{"formula": "double perovskite Ba2ScNbO6", "sg": "Fm-3m", "case": "lanthanum incorporated on the scandium sublattice (LaSc), site fraction 1/4", "xc": "HSE", "calculated widest gap near the Fermi level [eV]": 4.148, "calculated gap between filled and empty levels [eV]": 4.148}
{"formula": "periclase (magnesia)", "xc": "HSE", "calculated widest gap near the Fermi level [eV]": 6.594, "calculated gap between filled and empty levels [eV]": 6.594, "measured": "band gap 7.8 eV"}
{"formula": "KNaSe", "sg": "F-43m", "case": "strontium incorporated on the potassium sublattice (SrK), 12.5% Sr doping", "xc": "WC", "calculated widest gap near the Fermi level [eV]": 1.703, "calculated gap between filled and empty levels [eV]": 0.000}
{"formula": "CdZn2Te3", "sg": "P3m1", "case": "gold incorporated on the zinc sublattice (AuZn) (site 1 of 2), site fraction 1/8", "xc": "r2SCAN+rVV10", "calculated widest gap near the Fermi level [eV]": 1.114, "calculated gap between filled and empty levels [eV]": 0.000}